{"compound": "trigonal YHfPO2", "space_group": "P3m1", "method": "PBE", "formation energy [eV per atom]": -2.67}
{"compound": "rhombohedral YNiAl4Ge2", "space_group": "R-3m", "method": "PBE", "formation energy [eV per atom]": -0.50}
{"compound": "orthorhombic CeCoNi4", "space_group": "Cmmm", "method": "r2SCAN", "formation energy [eV per atom]": -0.24}
{"compound": "La2LuAl3", "space_group": "P63/mmc", "method": "r2SCAN", "formation energy [eV per atom]": -0.44}
{"compound": "tetragonal Sc2TiPdPt4", "space_group": "P4/mmm", "method": "PBE", "formation energy [eV per atom]": -1.01}
{"compound": "cubic AlV2O4", "space_group": "Fd-3m", "method": "PBE", "formation energy [eV per atom]": -2.40}
{"compound": "tetragonal manganese(III) arsenate", "space_group": "I41md", "method": "r2SCAN", "formation energy [eV per atom]": -1.58}
{"compound": "KTb(SO4)2", "space_group": "P-3m1", "method": "r2SCAN", "formation energy [eV per atom]": -2.24}
{"compound": "hexagonal CrWSi4N8", "space_group": "P-6m2", "method": "r2SCAN+rVV10", "formation energy [eV per atom]": -1.09}
{"compound": "Mg2CoH5", "space_group": "P4/nmm", "method": "r2SCAN", "formation energy [eV per atom]": -0.30, "experiment": "formation enthalpy -215 kJ/mol, or -0.279 eV/atom"}
{"compound": "rhombohedral Hf3Pb2C2", "space_group": "R-3m", "method": "r2SCAN", "formation energy [eV per atom]": -0.68}
{"compound": "Mg2TiTcO6", "space_group": "R3", "method": "r2SCAN+U", "formation energy [eV per atom]": -2.74}
{"compound": "tetragonal Ca2LaTl", "space_group": "P4/mmm", "method": "r2SCAN", "formation energy [eV per atom]": -0.27}
{"compound": "NaH", "space_group": "Fm-3m", "method": "PBE", "formation energy [eV per atom]": -0.20, "experiment": "formation enthalpy -13.6 kcal/mol (298 K)"}
{"compound": "triclinic Ag3Al2Te4I", "space_group": "P1", "method": "r2SCANh", "formation energy [eV per atom]": -0.45}
{"compound": "Th3Si5", "space_group": "P-62m", "method": "PBE", "formation energy [eV per atom]": -0.64, "experiment": "Th3Si5 (hexagonal, P6/mmm): formation enthalpy -486.2 kJ/mol (298 K)"}
{"compound": "trigonal CaMn2Sb2", "space_group": "P-3m1", "method": "HSE06", "formation energy [eV per atom]": -0.70}
{"compound": "orthorhombic Ag2RuOsO6", "space_group": "Imma", "method": "r2SCAN", "formation energy [eV per atom]": -0.79}
{"compound": "UNpWB6", "space_group": "Pbam", "method": "r2SCAN", "formation energy [eV per atom]": -0.57}
{"compound": "cubic Na4In3I13", "space_group": "P-43m", "method": "PBE", "formation energy [eV per atom]": -0.79}
{"compound": "γ-Be2(BO3)F", "method": "PBE", "formation energy [eV per atom]": -2.80}
{"compound": "orthorhombic CoVO4", "space_group": "Imma", "system": "without spin polarization", "method": "r2SCAN+U", "formation energy [eV per atom]": -1.77}
{"compound": "tetragonal MgTi2CrPt4", "space_group": "I4/mmm", "method": "r2SCAN", "formation energy [eV per atom]": -0.79}
{"compound": "cubic Co2MnGe", "space_group": "Fm-3m", "method": "r2SCAN", "formation energy [eV per atom]": -0.27, "experiment": "formation enthalpy -127 kJ/mol (give or take 0.031, at 298 K, by direct synthesis calorimetry)"}
{"compound": "cubic KCaAs", "space_group": "F-43m", "method": "HSE06", "formation energy [eV per atom]": -0.77}
{"compound": "h-magnesium oxide", "method": "r2SCAN+rVV10", "formation energy [eV per atom]": -2.98, "experiment": "MgO (Fm-3m): formation enthalpy -601.6 kJ/mol, or -3.118 eV/atom (298 K, microcrystal)"}
{"compound": "trigonal Pt6Be2Al7", "space_group": "P-3m1", "method": "r2SCAN", "formation energy [eV per atom]": -0.95}
{"compound": "orthorhombic SiPS", "space_group": "Cmm2", "method": "r2SCAN+rVV10", "formation energy [eV per atom]": -0.36}
{"compound": "Mg2Co3Si", "space_group": "R-3m", "method": "r2SCAN", "formation energy [eV per atom]": -0.20}
{"compound": "tetragonal CsNaHgCl4", "space_group": "I-4", "method": "HSEsol", "formation energy [eV per atom]": -1.48}
{"compound": "tetragonal PoOS", "space_group": "P4/nmm", "method": "r2SCAN", "formation energy [eV per atom]": -0.48}
{"compound": "ZrAl", "space_group": "P6mm", "method": "r2SCAN", "formation energy [eV per atom]": -0.44, "experiment": "ZrAl (Cmcm): formation enthalpy -85 kJ/mol"}